CdMg4S5 [R3m] by PBEsol → atomic volume 23.0 Å³/atom
scandium aluminate [R3c, no. 161] by rigid-ion Morse (force field) → atomic volume 10.0 Å³/atom; vs experimental value: ScAlO3 (Pnma): volume 9.30 Å³/atom (293 K, diffraction)
tantalum disilicide [Cmcm, no. 63] by MACE-MPA-0 (machine-learned potential) → atomic volume 14.5 Å³/atom; vs experimental value: TaSi2 (P6422): volume 14.47 Å³/atom (diffraction)
Ruddlesden-Popper barium orthoplumbate, at 5 GPa by PBE → atomic volume 17.6 Å³/atom; vs experimental value: Ba2PbO4 (I4/mmm) at ambient pressure: volume 17.53 Å³/atom (diffraction)
Si7C [P-43m, no. 215] by r2SCAN → atomic volume 17.3 Å³/atom
Sn3CdHgSe5 [Cm, no. 8] by PET-MAD-S 1.6 (machine-learned potential) → atomic volume 26.0 Å³/atom
PbGe4Se3Te2 [R3m, no. 160], -1.2% biaxial strain in the (0001) plane by optB88-vdW → atomic volume 27.7 Å³/atom
Y3Pd4 [R-3, no. 148], at 4 GPa by PET-OMAD-S (machine-learned potential) → atomic volume 19.2 Å³/atom
BiTiO3 [Pm-3m], at 4 GPa by SevenNet-l3i5 (machine-learned potential) → atomic volume 12.0 Å³/atom
ordered Sc0.5In0.5N [R-3m, no. 166], +1% biaxial strain in the (0001) plane by PET-OMAD-S+D3(BJ) (machine-learned potential) → atomic volume 11.7 Å³/atom
rock-salt ZnS [Fm-3m] by PET-OMAD-S (machine-learned potential) → atomic volume 15.8 Å³/atom; vs experimental value: ZnS (4-layer polytype, P63mc): volume 19.81 Å³/atom (diffraction)
Hf6ZrC7 [R-3m, no. 166] by PBEsol → atomic volume 12.3 Å³/atom
Cs4MgAs2Cl12 [R-3m, no. 166], -0.5% biaxial strain in the (10-10) plane by MACE-MPA-0 (machine-learned potential) → atomic volume 31.7 Å³/atom
Al3O4 [Imma, no. 74] by r2SCAN → atomic volume 9.5 Å³/atom
ordered MgS0.5Se0.5 [P-4m2, no. 115] by r2SCAN → atomic volume 24.3 Å³/atom
iridium monosilicide [P213, no. 198] by PET-MAD-S 1.6 (machine-learned potential) → atomic volume 13.3 Å³/atom; vs experimental value: IrSi (Pnma): volume 13.99 Å³/atom (diffraction)
hexagonal DyH3O3 [P63/m, no. 176] by PBE → atomic volume 9.0 Å³/atom; vs experimental value: volume 8.74 Å³/atom (diffraction)
SrPbRu2O6 [Pmn21, no. 31] by r2SCAN → atomic volume 12.3 Å³/atom
ordered GeS0.5Se0.5 [R-3m, no. 166], at 6 GPa by PBE → atomic volume 19.6 Å³/atom
NbMoAl10 [P312, no. 149] by PBE → atomic volume 15.9 Å³/atom
K3W4N12 [Im-3m, no. 229], at 8 GPa by r2SCAN → atomic volume 12.9 Å³/atom
LaYAl2O6 [I-42m, no. 121] by PBEsol → atomic volume 10.4 Å³/atom
InGaSb2 [P3m1] by PBE → atomic volume 33.3 Å³/atom
CaZrRh2In10 [Pmmm], -2.4% uniaxial strain along [001] by PET-MAD-S 1.6 (machine-learned potential) → atomic volume 22.1 Å³/atom
KCdSb [P4/nmm], -1% biaxial strain in the (001) plane by PET-MAD-S 1.6 (machine-learned potential) → atomic volume 31.6 Å³/atom
hcp copper [P63/mmc, no. 194] by PBEsol → atomic volume 11.5 Å³/atom; vs experimental value: Cu (Fm-3m): volume 11.81 Å³/atom (diffraction)
cubic Laves phase ScIr2 by PBE → atomic volume 16.9 Å³/atom; vs experimental value: volume 16.53 Å³/atom (diffraction)
HfZrTiGeO8 [I-4], +0.75% uniaxial strain along [001] by PET-MAD-S 1.6 (machine-learned potential) → atomic volume 10.6 Å³/atom
Ba2TiSnO6 [P4/mmm], -2% biaxial strain in the (110) plane by PBE → atomic volume 13.6 Å³/atom
RbCdSb [P4/nmm], -1.2% biaxial strain in the (001) plane by LDA → atomic volume 31.2 Å³/atom
bismuth [Fm-3m, no. 225] by PBE → atomic volume 31.7 Å³/atom; vs experimental value: Bi (R-3m): volume 35.39 Å³/atom (diffraction)
Pb2Si6C7Ge [P3m1, no. 156], -2.4% biaxial strain in the (0001) plane by LDA → atomic volume 12.6 Å³/atom